Relaxed structures from a DFT study of interstitial O in GeSe (Pnma)

They can include metastable forms and reference structures, such as a clean host or a free molecule. Learned potentials proposed many of the starting structures, and made any amorphous part.

A periodic cell (Ge48OSe48, charge -1, atomic moments summing to 0.7 μB), relaxed in r2SCAN+rVV10 with forces of up to 0.12 eV/Å left:
97
Lattice="-10.9665 0 9.0978 10.9665 0 9.0978 0 11.3908 9.0978" pbc="T T T"
Se -1.725 0.88 2.273
Ge -1.398 2.746 3.962
Se 3.847 0.95 4.491
Ge 1.34 0.956 5.091
Ge 1.356 4.746 5.058
Ge -4.038 0.96 6.414
Se 1.65 2.866 6.777
Se -1.567 4.689 6.789
Se 1.637 6.647 6.761
Se -1.553 0.957 6.956
Ge 4.163 2.85 7.387
Ge -1.401 6.623 8.479
Ge -1.335 2.883 8.597
Se 7.095 2.902 8.917
Se -3.87 6.586 8.897
Se 3.826 0.94 9.084
Se -7.13 0.955 9.056
Se -3.863 2.85 9.123
Se 3.845 4.753 9.076
Ge -9.658 0.952 9.626
Ge 1.291 0.991 9.588
Ge 1.324 4.752 9.642
Ge 1.311 8.548 9.63
Ge 6.59 0.786 10.749
Ge 6.833 4.643 10.731
Ge -4.144 4.85 10.697
Ge -4.437 8.743 10.744
Ge -4.162 0.984 10.848
Se -9.37 2.84 11.33
Se 1.604 2.841 11.339
Se 1.592 6.659 11.341
Se 1.601 10.449 11.325
Se -1.668 0.985 11.404
Se -1.655 4.828 11.364
Se -1.765 8.627 11.382
Ge -6.853 2.836 11.877
Ge 4.134 2.873 11.877
Ge -6.832 6.625 11.859
Ge 4.109 6.661 11.886
Ge 4.114 10.446 11.889
Ge -1.408 2.929 13.077
Ge -1.419 6.75 13.053
Ge -1.274 10.441 13.064
Se 3.915 0.978 13.645
Se -7.103 4.748 13.573
Se 3.862 4.756 13.586
Se -7.057 8.515 13.632
Se 3.848 8.554 13.592
Se 7.105 2.777 13.712
Se -3.89 2.91 13.659
Se 7.075 6.593 13.666
Se -3.884 6.715 13.706
Se -3.716 10.452 13.912
Ge 1.371 0.952 14.165
Ge 1.351 4.755 14.165
Ge 1.339 8.546 14.19
Ge -4.101 0.982 15.357
Ge 6.88 4.712 15.419
Ge -4.109 4.782 15.408
Ge 6.864 8.519 15.36
Ge -4.063 8.545 15.493
Se -1.586 0.979 15.845
Se 9.378 8.529 15.844
Se 1.631 2.849 15.861
Se -1.586 4.808 15.886
Se 1.648 6.64 15.882
Se 1.626 10.446 15.898
Se -1.578 8.531 16.054
Ge 4.141 2.847 16.456
Ge -6.825 6.649 16.46
Ge 4.164 6.644 16.471
Ge -6.833 10.442 16.465
Ge 4.133 10.451 16.454
Ge -1.401 2.879 17.576
Ge 9.617 10.448 17.555
Ge -1.357 6.612 17.698
Ge -1.381 10.438 17.76
Se 7.114 10.457 17.998
Se 3.855 4.744 18.165
Se -3.875 6.637 18.244
Se -7.132 8.546 18.159
Se 3.847 8.56 18.171
Se -3.895 10.444 18.27
Ge 1.332 4.744 18.73
Ge 1.312 8.507 18.674
Ge -4.152 8.517 19.962
Se 1.352 10.442 20.329
Se 1.607 6.656 20.423
Se -1.644 4.671 20.478
Se -1.667 8.511 20.513
O 5.633 10.435 20.487
Ge 3.908 10.45 21.135
Ge -1.409 6.57 22.19
Ge -1.406 10.449 22.2
Se -3.904 10.444 22.747
Ge 1.37 8.545 23.26
Se 1.627 10.444 24.966
